First-principles data

rock salt NaCl
functional: TPSS
arithmetic mean of the Voigt and Reuss shear moduli: 13.76 GPa
VRH Young's modulus: 33.95 GPa
second-order elastic constant C11: 44.34 GPa
second-order elastic constant C12: 9.73 GPa
second-order elastic constant C44: 11.79 GPa
Hill-averaged Poisson ratio: 0.234
measured: shear modulus 15.3 GPa (halite), Young's modulus 38.96 GPa (single crystal), C11 57.3 GPa (at 4.2 K, on a single crystal), C12 12.4 GPa (cubic, single crystal), C44 13.31 GPa (4.2 K), Poisson's ratio 0.252 (rock salt, 295 K, Hill average of measured single-crystal constants, ultrasonic pulse)

SnSi2 in I41/amd, (110) surface, 3.5 Å film
functional: LDA
specific surface energy: 1.04 J/m2

(11-20)-oriented CaGa2P2 surface in P63/mmc, thickness t = 5.8 Å
functional: PBE+D3
remark: doubtful: it includes the strain energy of another functional's geometry
specific surface energy: 1.12 J/m2

As3N5 in Imm2
functional: PBEsol
polycrystalline shear wave velocity: 3.358 km s⁻¹
elastic Debye temperature θD: 492.4 K

NbMo2WSe8 in Pmm2
functional: LDA
volume: 19.9 Å³ per atom

GeCS4 in I-4, In-on-Ge substitution, on 1 of 5 sublattice sites
functional: LDA
remark: doubtful
net μ_spin per cell: 0.342 μB
maximum site-projected spin moment: 0.048 μB

WRuN2 in P3m1
functional: rVV10
N(E) within ~0.4 eV of EF: 0.533 states/eV per atom

ZrIn2N3 in Immm
functional: PBE
average distance d_avg from In to the 6 nearest atoms: 2.428 Å

GdS in Fm-3m, (110) surface, 5.9 Å film
functional: PBEsol
remark: not the ground state
maximum site-projected spin moment: 6.856 μB

(1 0 0)-oriented rutile SnO2 surface, thickness t = 9.7 Å
functional: PBE+D3(BJ)
ionization potential: 7.78 eV
measured: SnO2 (rutile, P42/mnm): ionisation energy 8.5 eV

Ta2C, (10-10) film, about 11 Å thick
functional: PBEsol
a: 3.097 Å
lattice parameter b: 4.924 Å
mean distance to the closest neighbouring atom: 2.144 Å
geometric thickness (center to center of the outermost atoms): 9.370 Å

Sn3ZnO4 in Pmm2, two-dimensional (2D) nanosheet, 2-layer stack
functional: LDA
cleaving energy: 0.44 J/m2